Computed values

In experiments on unstrained Mg2CaN2 (trigonal P-3m1), the band gap is 3.2 eV (powder, 300 K, diffuse reflectance). Calculations on Mg2CaN2 [P-3m1, No. 164] (uniaxial [0001] strain of -1.5%) with hybrid DFT (HSE06) yield a calculated band gap of 3.3 eV.